Compound	Space group	Case	Functional	Result	experiment
NaNGeO	No. 160	-	MACE-MPA-0 (machine-learned potential)	E$_f$ -0.29 eV atom⁻¹	-
BaMg2Sb2	P-3m1	-	PBEsol	crystallographic density D$_x$ 4.507 g/cc; average nearest-neighbor distance ⟨d$_{NN}$⟩ 3.008 Å; lattice parameter a 4.761 Å; lattice parameter c 8.060 Å; average Sb-site bond length (4 nearest neighbors) 2.893 Å	density 4.47 g/cm³ (Al2CaSi2 type, X-ray density), a = 4.768, c = 8.129 Å (polycrystal, powder X-ray diffraction)
face-centered cubic platinum	-	under 2.5 GPa pressure	PBEsol	DOS within ~0.2 eV of E$_F$ 1.764 states/eV per atom; ⟨v$_F$⟩ 4.358 10⁵ m/s; Voigt–Reuss–Hill shear modulus 71.15 GPa; aggregate Young's modulus Y (VRH) 198.0 GPa; elastic tensor component C$_{11}$ 376.1 GPa; elastic tensor component C$_{12}$ 267.0 GPa	Pt (Fm-3m) at ambient pressure: C11 346.7 GPa (single crystal, 300 K), C12 250.7 GPa (single crystal, 300 K); Pt (fcc, Fm-3m) at ambient pressure: shear modulus 63.7 GPa, Young's modulus 173 GPa
PtCd	No. 187	-	PBE	volume 17.6 Å³ per atom	-
MoW$_3$	No. 123	-	PBEsol	lattice parameter a 4.452 Å; lattice parameter c 3.148 Å; crystallographic density D$_x$ 17.23 g/cc; average nearest-neighbor distance ⟨d$_{NN}$⟩ 2.726 Å	-
NaCl-type tin arsenide	-	+1% [001] uniaxial strain	r²SCAN	bulk resistivity × MFP, basal plane 9.649 10⁻¹⁶ Ω m²; ρ × λ parallel to the c axis 9.585 10⁻¹⁶ Ω m²; total energy per atom referenced to zero strain 1.123 meV/atom; uniaxial normal stress (compression negative) 1.402 GPa	-
rock-salt lead selenide	No. 225	under 6 GPa pressure	r²SCAN	volume 26.8 Å³ per atom	PbSe (Fm-3m) at ambient pressure: volume 28.45 Å³/atom (120 K, diffraction)
Li (lithium)	No. 229	-1.6% (001) biaxial strain	PET-OMAD-S (machine-learned potential)	volume 20.3 Å³ per atom	unstrained Li (Im-3m): volume 21.63 Å³/atom (293 K, diffraction)
TiWMoC2	R3m	-	PBEsol	DOS within ~0.2 eV of E$_F$ 0.678 states/eV per atom; Drude plasma energy ħω_p averaged over directions 3.923 eV; ab-plane unscreened plasma frequency 3.781 eV; free-carrier plasma energy in the c direction 4.192 eV; ρ$_{0λ}$ averaged over transport directions 9.710 10⁻¹⁶ Ω m²; bulk resistivity × MFP, basal plane 10.63 10⁻¹⁶ Ω m²	-
Al$_3$Ir	No. 194	-1.5% (0001) biaxial strain	r²SCAN	DOS within ~0.2 eV of E$_F$ 0.202 states/eV per atom; total energy per atom referenced to zero strain 9.954 meV/atom; mean in-plane stress (negative in compression) -7.260 GPa	-
In (indium)	No. 139	-	RPBE	ρ × λ parallel to the c axis 7.867 10⁻¹⁶ Ω m²	-
C	R-3m	-	HSE06	calculated energy band gap 0.00 eV	C (diamond, Fd-3m): band gap 5.45 eV (298 K)